Simulation summary

r2SCAN+D3(BJ) gives a neutral Te vacancy in AuInTe2 (Pbcn) (32-atom cell) a mean outward relaxation of the nearest neighbours around the defect of -0.545 angstrom and a maximum host-atom displacement Δr_max of 0.993 angstrom.
rVV10 predicts that a freestanding sheet of SnPtS3Se (#8) (number of layers: 2) (remark: doubtful) has an ionization energy of 6.33 eV.
sX-LDA predicts that the CdCN2(11-20) surface (#166) (slab thickness = 15.9 Å) has an electron affinity χ of 2.76 eV.
Experimentally, undoped Sr3V2O8 (R-3m) has a band gap of 3.45 eV (powder, 295 K, UV-visible diffuse reflectance). HSE gives H substituting for O (2-fold site) in Sr3V2O8 (R-3m) (1 in 16) (remark: doubtful: the cell's symmetry or starting geometry may have kept it from a lower structure) a calculated width of the largest electronic gap close to EF of 3.075 eV and a calculated E_gap (HOMO-LUMO) of 1.107 eV.
HISS gives a (10-10)-oriented film of Hf3RhCo2Al3 (film thickness ~12 Å, plane indexed on the ordered lattice, Ti replacing the outermost Hf atoms) a D(E) averaged from about 0.2 eV below to about 0.2 eV above EF of 0.394 states/eV per atom.
r²SCAN predicts that substitutional palladium on the zinc site (Pd_Zn) in chalcopyrite ZnGeAs2 (#122) (doped with 12.5% palladium) has a calculated E_gap (HOMO-LUMO) of 0.000 eV.
GGA-PBEsol gives substitutional iron on the palladium site (Fe_Pd) (site 3 of 5) in TaPd14Cu (#123) (on 1 of 28 sublattice sites) a spin polarization P close to the Fermi level of -5.28 %, a net spin magnetisation per cell of 4.435 μ_B and a maximum local spin moment of 3.334 μ_B.
GGA-PBEsol predicts that Ca5Ir3S4O8 (#38) (remark: doubtful) has a D(E) averaged from about 0.4 eV below to about 0.4 eV above EF of 0.557 states/eV per atom and a maximum local spin moment of 0.241 μ_B.
HISS predicts that a freestanding sheet of ordered HfS0.5Se1.5 (#31) (number of layers: 2) (remark: doubtful) has an ionization energy of 6.48 eV.
PET-OMAD-S (machine-learned potential) gives AlIn2B3P3Sb3 (#157) a G_Hill of 45.75 GPa, an E_VRH of 114.9 GPa, a highest Γ-point phonon frequency of the simulation cell of 653.1 cm^-1, a ΔH_mix relative to InBPSb (P3m1) and AlBPSb (P3m1) of -2.746 meV atom⁻¹, a Hill-averaged Poisson ratio of 0.256 and a Vickers hardness (empirical model) of 6.908 GPa.
r²SCAN predicts that substitutional silicon on the carbon site (Si_C) (site 1 of 2) in Mo2C (#162) (on 1 of 9 sublattice sites) has an a-axis lattice constant of 5.349 angstrom, a unit-cell parameter c of 4.669 angstrom, an average of the 6 shortest interatomic distances from the doping site of 2.436 angstrom and a change in cell volume per atom of 3.342 %.
HSE gives a neutral Au-on-Ca antisite in CaPtAuAl2 (P4/nmm) (30-atom cell, from the pure elements) (remark: doubtful: it includes the strain energy of another functional's geometry) a formation enthalpy of 2.42 eV.
BEEF-vdW gives ordered Pt3Al0.75Ga0.25 (#111) (remark: doubtful: it includes the strain energy of another functional's geometry) a ΔH_mix relative to Pt3Al (I4/mcm) and Pt3Ga (I4/mcm) of -0.156 meV atom⁻¹.
GGA-PBEsol predicts that ordered Hf0.25Zr1.75S (#8) (remark: doubtful: the average over energy may be far from the value at the Fermi level itself, and can even change the other way) has a D(E) averaged from about 0.4 eV below to about 0.4 eV above EF of 0.574 states/eV per atom.
PET-MAD-S 1.6 (machine-learned potential) predicts that NaAgCdSe2 (#156) has a G_Hill of 14.46 GPa, an E_VRH of 37.89 GPa, a C11 of 67.51 GPa, a C12 of 32.02 GPa, a C13 of 17.40 GPa and a C33 of 43.39 GPa.
r²SCAN predicts that substitutional arsenic on the antimony site (As_Sb) in Y4SiSb2 (#122) (on 1 of 8 sublattice sites) has a D(E) averaged from about 0.4 eV below to about 0.4 eV above EF of 0.767 states/eV per atom.
r²SCAN predicts that the (110) surface of Li2NiIn (F-43m) (8.7 Å film) has a surface energy of 0.99 J m-2.
rVV10 predicts that a freestanding sheet of TiSn4S5Se5 (#8) (layer count 1) has an electron affinity χ of 5.87 eV.
GGA-PBEsol predicts that the Mg3La3PdIn2(10-10) surface (#189) (slab thickness = 6.6 Å) has a surface energy of 1.07 J m-2.
HSE gives substitutional germanium on the indium site (Ge_In) in LaZn2In (#51) (on 1 of 8 sublattice sites) a D(E) averaged from about 0.4 eV below to about 0.4 eV above EF of 0.368 states/eV per atom.
r2SCAN+D3(BJ)+SOC gives Bi substituting for Te (site 5 of 5) in MgHg4Te5 (Cm) (1 in 15) (remark: doubtful: it includes the strain energy of another functional's geometry) a substitution energy E_sub of 1.42 eV.
GGA-PBEsol predicts that SrZn2In (#160) (remark: without LO-TO splitting) has a maximum zone-center phonon frequency (no LO-TO splitting) of 190 cm^-1.
TM predicts that the ZrCd3(111) surface (#221) (slab thickness = 15.0 Å) (remark: doubtful: it includes the strain energy of another functional's geometry) has a surface energy of 1.38 J m-2.
r²SCAN predicts that the CrBr2(001) surface (#136) (slab thickness = 5.6 Å) has a net magnetization of 1.33 μB per atom.